- PtPdSe2S2 [P-1], neutral S vacancy (next to 2 Pt and 1 S), 24-atom cell, from the pure elements: TPSS (remark: doubtful: it includes the strain energy of another functional's geometry) defect formation enthalpy ΔH_f 2.64 eV
- chalcopyrite silver aluminum selenide(110) slab, t_film = 6.4 Å: DFT (PBEsol) (remark: doubtful: it includes the strain energy of another functional's geometry) surface formation energy 0.38 J m-2
- monoclinic Ga₄AlP₂As₃ [Cm]: DFT (LDA) (remark: doubtful: it includes the strain energy of another functional's geometry) formation energy -0.37 eV/atom
- monoclinic NiNbO₄(010) slab [P2/c], t_film = 10.9 Å: DFT (r2SCAN) (remark: doubtful: the gap is so narrow that the bands may be crossed or inverted) calculated electronic band gap 0.05 eV
- orthorhombic RuIrPtNiAl₄ [Pmmm], Au on the Pt site (AuPt), sublattice concentration 1/4: MACE-MPA-0 (machine-learned potential) substitutional energy 1.45 eV
- rhombohedral InGaSSe [R3m], nanosheet, 1 ML: PBE+D4 (remark: doubtful: it includes the strain energy of another functional's geometry) formation energy -0.49 eV/atom
- alpha-molybdenum ditelluride: rev-vdW-DF2 cell length a 3.534 angstrom, lattice constant c 14.04 angstrom; vs observed: a = 3.521, c = 13.966 Å (2H, XRD)
- hexagonal Hf₃Sb(0001) slab [P6₃/mmc], t_film = 10.3 Å: DFT (LDA) average DOS within approximately ±0.2 eV of the Fermi level 0.759 states/eV per atom
- monoclinic Ni₂GeSi(001) slab [P2₁/m], t_film = 17.3 Å: DFT (PBE) WF 4.43 eV
- rhombohedral InGa₄As₄Sb(112̄0) slab [R3m], t_film = 8.3 Å: PBE+D3(BJ) (remark: doubtful: it includes the strain energy of another functional's geometry) surface formation energy 0.67 J m-2
- tetragonal TiVN₂(110) slab [P4/mmm], t_film = 6.2 Å: DFT (PBEsol) average DOS within approximately ±0.2 eV of the Fermi level 0.641 states/eV per atom, spin polarisation near the Fermi level 21.97 %, largest local spin magnetic moment μ_spin 0.386 μB
- MgZnO2 [P3m1], In substituting for Zn (site 1 of 2), 1 in 8: PET-OMat-S (machine-learned potential) substitutional energy 1.14 eV
- Ge3Si3N8 [R3], neutral Si interstitial, 28-atom cell: DFT (PBE) calculated largest spacing between adjacent energy levels near the Fermi level 1.663 eV, calculated HOMO-LUMO gap 1.663 eV
- YSc3In2P3N3 [C2/m]: DFT (PBEsol) formation energy -0.86 eV/atom
- tetragonal GaAl₄As₄P [I4̄]: GFN1-xTB (tight binding) isotropic shear modulus μ (Hill approximation) 30.81 GPa, Young's modulus (Voigt–Reuss–Hill average) 79.93 GPa, C11 99.62 GPa, C12 45.15 GPa, C13 52.20 GPa, C33 93.27 GPa
- GeBiSbTe4 [R3m]: LAK (remark: doubtful: it includes the strain energy of another functional's geometry) formation energy -0.02 eV/atom
- Li3N [P6/mmm], Ni substituting for Li (6-fold site), 1 in 24: PET-OMat-S (machine-learned potential) substitutional energy 1.44 eV
- tetragonal copper(II) selenide (CuSe) [P4/nmm]: PBE+D3(BJ) formation energy -0.03 eV/atom; vs observed: CuSe (hexagonal, P63/mmc): formation enthalpy = -40 kJ/mol
- orthorhombic ZrTiSi₂ [Pmn2₁]: DFT (PBEsol) cell volume per atom 15.9 Å^3/atom
- α-SnO [P4/nmm]: PBE+D3(BJ) cell volume per atom 17.3 Å^3/atom; vs observed: volume = 17.46 Å³/atom (diffraction)
- rhombohedral Al₂PAs(112̄0) slab [R3m], t_film = 11.9 Å: PBE+D3(BJ) electron affinity 4.46 eV
- hexagonal SrAgAs [P6₃/mmc], Cd on the Ag site (CdAg), sublattice concentration 1/8: DFT (r2SCAN) substitutional energy 0.86 eV
- 2H-silver, substitutional In atom (InAg), dopant: In, 6.25%: DFT (PBE) cell length a 2.942 angstrom, lattice constant c 4.833 angstrom, average of the 12 shortest interatomic distances from the doping site 2.967 angstrom, lattice volume change on a per-atom basis 1.294 %
- rhombohedral KNaI₂ [R3̄m]: PET-OMat-S (machine-learned potential) min. optical phonon freq. at Γ (imag. as negative) 46.21 cm⁻¹
- monoclinic CoGe [C2/m], (110) surface, 7.1 Å film: DFT (PBE) WF 4.66 eV
- LiHg₃, thin (0001)-oriented layer, ≈7-Å-thick layer: DFT (PBEsol) cell length a 6.222 angstrom, mean nearest-neighbor separation 3.038 angstrom, thickness d from the bottommost to the topmost atom 5.167 angstrom
- Ta2Si3C5 [R3m]: DFT (PBEsol) average DOS within approximately ±0.4 eV of the Fermi level 0.304 states/eV per atom
- GeSSe, neutral S-on-Se antisite (SSe) in a sheet, 36-site supercell: hybrid DFT (HSE06) (remark: doubtful) electron affinity 5.79 eV
- tetragonal HfZrN₂(001) slab [I4₁/amd], t_film = 6.8 Å: rev-vdW-DF2 surface formation energy 1.88 J m-2
- trigonal WMoSeTe₃ [P3̄m1], S on the Te site (STe) (site 2 of 3), sublattice concentration 1/18: SevenNet-l3i5 (machine-learned potential) (remark: doubtful: it includes the strain energy of another functional's geometry) substitutional energy -0.79 eV
- monoclinic SnC₃Si₈ [Cm]: PET-OMat-S (machine-learned potential) isotropic shear modulus μ (Hill approximation) 38.20 GPa, Young's modulus (Voigt–Reuss–Hill average) 96.14 GPa, highest Gamma-point phonon wavenumber of the calculated cell 994.0 cm⁻¹, Poisson's ratio (Voigt–Reuss–Hill average) 0.258, polycrystalline longitudinal elastic wave velocity v_l 6.242 km/s, polycrystalline transverse sound velocity 3.563 km/s
- trigonal TiSeS [P3̄m1], neutral Ti-site vacancy (VTi) (next to 6 Se), 24-atom supercell, elemental reference states: PBE+D3(BJ) defect formation enthalpy ΔH_f 5.78 eV